A15 Nb3Sb; DFT-r2SCAN (remark: doubtful); electrical resistivity at 300 K 73 uOhm cm; vs expt.: resistivity 70 μΩ cm (single crystal, 295 K, spot-welded leads)
Mo1 Nb1 [Pm-3m, no. 221]; DFT-r2SCAN; electrical resistivity at 300 K 4 uOhm cm